First-principles data

Task: estimate the PBEsol result for orthorhombic ZnYGaSn (space group Pmmm, no. 47).
Answer: volume 20 Å³/atom

Task: estimate the PBEsol result for orthorhombic VAl (space group Cmcm, no. 63).
Answer: density of states within about 0.2 eV of the Fermi level 0.665 states/eV per atom, mean Fermi velocity 2.868 10⁵ m/s, Drude plasma energy (mean over directions) 3.504 eV and resistivity times mean free path, ρλ (mean over directions) 14.86 10⁻¹⁶ Ω m²

Task: estimate the GFN1-xTB (tight binding) result for orthorhombic CSi3 (space group Pmn21, no. 31).
Answer: volume 16 Å³/atom

Task: estimate the r2SCAN+D3(BJ) result for trigonal Sr3CaTa2O9 (space group P-3m1, no. 164).
Answer: mean electronic relative permittivity 3.978, long-wavelength refractive index (mean over directions) 1.995 and birefringence (extraordinary less ordinary index) -0.038

Task: estimate the r2SCAN result for Na2LiAg3C6 (space group R32) (+1.5% uniaxial strain along [11-20]) (remark: without LO-TO splitting).
Answer: highest zone-center phonon frequency 2010 cm-1

Q: What does rev-vdW-DF2 give for InSnSb (space group P3m1) (-1.5% uniaxial strain along [0001]) (remark: doubtful)?
A: The mean Fermi velocity is 7.894 10⁵ m/s.

Q: What does r2SCAN give for HgMoO4 (space group C2/c) (+1.6% uniaxial strain along [100])?
A: The lattice constant b is 6.049 Å, the lattice constant c is 5.123 Å, the density is 7.267 g/cm³, the mean distance to the nearest neighbour is 1.850 Å, the shortest distance from O to its first shell of neighbours is 1.723 Å and the longest distance from O to its first shell of neighbours is 2.406 Å.
Measurements on HgMoO4 (C2/c) find a = 11.282, b = 6.055, c = 5.154 Å (structure determination, on the paper's own axes).

Task: estimate the PBEsol result for MgCdHg2Se4 (space group I-42m).
Answer: elastic constant C33 59.71 GPa, elastic constant C44 21.26 GPa, Poisson's ratio (Hill average) 0.368, longitudinal speed of sound in a polycrystal 3.311 km/s, transverse speed of sound in a polycrystal 1.512 km/s and elastic Debye temperature 167.2 K